Computed values

At the r²SCAN+rVV10 level, Pd2In (space group Pnma, No. 62) (remark: doubtful: it includes the strain energy of another functional's geometry) shows a ΔHf of -0.6 eV atom⁻¹. When it is measured, the formation enthalpy is -181.2 kJ/mol (powder, 320 K, liquid-tin solution calorimetry). At the MACE-MPA-0 (machine-learned potential) level, Fe2Pt2Pd5 (space group C2/m, No. 12) shows a ΔHf of -0.1 eV atom⁻¹.